Simulation summary

PET-OMAD-S (machine-learned potential) predicts that In3GaTe4 [Pmmm] (-2.4% uniaxial strain along [010]) has a total energy per atom referenced to zero strain of 3.428 meV atom⁻¹ and a uniaxial tensile stress (negative in compression) of -1.744 GPa.
DFT-PBEsol predicts that USb [P63/mmc] (started as NiAs type) has a DOS within ~0.2 eV of EF of 2.319 states/eV per atom, a Fermi-surface average of vF of 0.908 10⁵ m/s, an electron spin polarization in an energy window around EF of 78.86 %, a Voigt–Reuss–Hill shear modulus of 29.42 GPa, a modulus of elasticity (Hill average) of 77.63 GPa and a maximum spin magnetic moment on a single atom of 2.273 μB. Measurements on USb (Fm-3m) find an ordered moment of 2.85 μB (for U).
PBEsol+DMFT gives HgMn6Te7 [I-4m2] a largest long-lived d-shell local moment in the paramagnetic state of 4.819 μB and a largest instantaneous d-shell moment m_inst of 4.838 μB.
DFT-HSE06 gives Sn3Mg4S7 [#44] (at 0.5 GPa) a calculated VBM–CBM gap of 0.60 eV.
MACE-MPA-0 (machine-learned potential) gives Ag3Pt3La2 [#38] an E_f of -0.57 eV/atom.
DFT-PBEsol predicts that Sn8Pt3Pd [#221] has an E_f of -0.46 eV/atom.
DFT-r2SCAN predicts that perovskite ZnKF3 has an E_f of -2.85 eV/atom.
r²SCAN+D3(BJ) predicts that ordered Ga0.75Al0.25Te0.25Se0.75 [#156] has a direction-averaged hole mass mh (harmonic mean) of 0.379 mₑ.
rev-vdW-DF2 gives HfSeTe [#5] (remark: doubtful: it relaxed to a cell whose proportions differ from the given one's by over 8%) a DOS within ~0.2 eV of EF of 0.187 states/eV per atom.
DFT (LDA) gives Ir2FeCr [#47] (+2% biaxial strain in the (001) plane) a net magnetic moment μ of 0.48 μB/atom.
MACE-MPA-0 (machine-learned potential) predicts that FeSbO4 [#109] has an atomic volume of 11.6 Å^3/atom.
DFT (LDA) gives Fe4NbHf2Ge4 [#71] (spins ferromagnetic) a DOS within ~0.4 eV of EF of 0.932 states/eV per atom, an electron spin polarization in an energy window around EF of -26.94 % and a maximum spin magnetic moment on a single atom of 1.266 μB.
WC predicts that Na3SF [#221] has an E_f of -1.68 eV/atom.
HSEsol+SOC predicts that Ta5Sc [#8] (at 1 GPa) has a calculated VBM–CBM gap of 0.00 eV.
TM gives Pt2Te3 [R-3m] a DOS within ~0.2 eV of EF of 0.272 states/eV per atom.
DFT-PBEsol gives NiMn7 [#47] (+3% biaxial strain in the (001) plane) (remark: doubtful) an a-axis lattice constant of 2.546 Å, a b-axis lattice constant of 5.088 Å, a c lattice constant of 6.719 Å, a mass per unit volume of 8.457 g cm⁻³, a mean distance to the closest neighbouring atom of 2.453 Å and a minimum distance from Ni to its nearest neighbors of 2.472 Å.
DFT-r2SCAN gives AgZrHf [#107] a mass per unit volume of 10.03 g cm⁻³ and a mean distance to the closest neighbouring atom of 2.994 Å.
MS0 predicts that C7H6As2 [#4] (remark: doubtful: it includes the strain energy of another functional's geometry) has an E_f of 0.06 eV/atom.
MACE-MPA-0 (machine-learned potential) gives Fe3Ge [#225] (+2% biaxial strain in the (110) plane) a total energy per atom referenced to zero strain of 9.412 meV atom⁻¹ and a mean in-plane normal stress in the tension-positive convention of 6.003 GPa.
rev-vdW-DF2 predicts that Sn2MgBr6 [#12] has a min. optical phonon freq. at Γ (imag. as negative) of 34.13 cm⁻¹.
DFT-r2SCAN predicts that β′-RuTa (-0.75% uniaxial strain along [001]) has an atomic volume of 15.7 Å^3/atom. Experimentally, unstrained RuTa (P4/mmm) has a volume of 15.96 Å³/atom (diffraction).
SevenNet-0 (machine-learned potential) gives MgCs4As2 [#166] an elastic stiffness coefficient c44 of 4.31 GPa, a Voigt-Reuss-Hill Poisson ratio ν_VRH of 0.307, a longitudinal sound speed in the polycrystalline material of 1.994 km s⁻¹, a transverse sound velocity vt of the polycrystalline aggregate of 1.051 km s⁻¹ and a Debye temperature from elastic constants of 94.86 K.
DFT (LDA) gives Sr2ZrNi3Sb4 [P-4m2] an E_f of -0.56 eV/atom.
DFT-HSE06 predicts that ZnBe2Se3 [#9] has a calculated VBM–CBM gap of 3.55 eV.